Simulation summary

MoRh₂ (Cmcm); SevenNet-l3i5 (machine-learned potential); volume: 15 Å³ per atom
Pd2CuZn (C2/m); HSE06; volume: 14 Å³ per atom
Bi₄O₇ (P1̄), +1.5% (100) biaxial strain; SevenNet-l3i5 (machine-learned potential); volume: 16 Å³ per atom [lab value: unstrained Bi4O7 (P-1): volume 15.47 Å³/atom (diffraction)]
Al₂AsSb (P3m1), -0.5% (0001) biaxial strain; r2SCAN+rVV10; volume: 26 Å³ per atom